Calculated properties

As measured, CrN (B1-NaCl, Fm-3m) has a Young's modulus of 400 GPa. r2SCAN gives CrN (space group P$\bar{6}$m2, #187) a density of states N(E) averaged over approximately E$_F$ ± 0.2 eV of 0.691 states/eV per atom, an average Fermi velocity of 3.368 10⁵ m/s, a shear modulus (VRH average) of 248.4 GPa, an E$_{Hill}$ of 615.6 GPa, an elastic stiffness constant C$_{11}$ of 724.8 GPa and an elastic stiffness constant C$_{12}$ of 189.0 GPa.

PBEsol gives Hf2TiRh (space group P4/mmm) (on the lattice of Hf2ZrRh) a density of states N(E) averaged over approximately E$_F$ ± 0.2 eV of 1.270 states/eV per atom.

r2SCAN gives Pt$_3$Ni$_2$In (space group P4/mmm, #123) (fixed Pt$_3$Ni$_2$Au cell) a density of states N(E) averaged over approximately E$_F$ ± 0.2 eV of 0.800 states/eV per atom, a degree of spin polarisation around E$_F$ of -59.68 % and a largest atomic spin magnetic moment of 0.953 μ_B.

In the lab, RuSb2 (Pnnm) shows a volume of 21.05 Å³/atom (diffraction). r2SCAN predicts that marcasite-type RuSb$_2$ has an atomic volume of 21.5 Å3/atom.

Measurements on BiAsO4 (I41/a) find a refractive index of 2.2 (β, at 589 nm, only one index listed). HSE06+BSE gives scheelite-type BiAsO$_4$ a real part of the complex refractive index at 589 nm with excitonic effects of 2.432.

PET-OMAD-S (machine-learned potential) predicts that Cu$_2$HgGeSe$_2$Te$_2$ (space group Fmm2, #42) ((010) biaxial strain, ε = +1.6%) has a lowest q = 0 optical phonon frequency ν$_{opt}$ (minus sign if imaginary) of 28.78 cm-1.

MACE-MPA-0+D3(BJ) (machine-learned potential) gives ZnSc$_2$SnN$_4$ (space group I$\bar{4}$, #82) a ΔE$_f$ of -0.89 eV/atom.

Experiment gives unstrained Cu3N (Pm-3m) a volume of 13.87 Å³/atom (diffraction). PBEsol+D3(BJ) gives Cu3N (space group Pm-3m) (+2.25% biaxial strain in the (001) plane) an atomic volume of 13.5 Å3/atom.

DD-RSH-CAM predicts that MgHgSn2P4 (space group I-4) (-1.6% uniaxial strain along [001]) has a theoretical lowest direct band-gap energy E$_{dir}$ of 1.249 eV.

SevenNet-0 (machine-learned potential) gives Mg$_2$BiSbO$_6$ (space group R$\bar{3}$, #148) a lowest q = 0 optical phonon frequency ν$_{opt}$ (minus sign if imaginary) of 102.5 cm-1.

rVV10 predicts that NiC2N2SeS (space group Cm) has a largest atomic spin magnetic moment of 1.304 μ_B.

PBEsol predicts that LaFeIrSi$_2$ (space group I$\bar{4}$m2, #119) has a theoretical electronic band gap of 0.00 eV.

r2SCAN gives Sc$_9$Hf$_2$Zr (space group Immm, #71) (-1.5% strain applied along the [010] axis) (remark: without LO-TO splitting) an ω$_{max}$(Γ) of 211 cm-1.

r2SCAN predicts that In$_2$Ga$_4$SbP$_5$ (space group Cm, #8) has a ΔE$_f$ of -0.36 eV/atom.

r2SCAN predicts that ScHf4Ti (space group Amm2) (-2.4% biaxial strain in the (100) plane) has a density of states N(E) averaged over approximately E$_F$ ± 0.2 eV of 0.675 states/eV per atom, a strain energy of 15.90 meV atom⁻¹ and an average in-plane stress (tensile positive) of -5.045 GPa.

HSE06 predicts that YNiCuZn (space group R3m, #160) has a density of states N(E) averaged over approximately E$_F$ ± 0.2 eV of 0.449 states/eV per atom and an average Fermi velocity of 6.713 10⁵ m/s.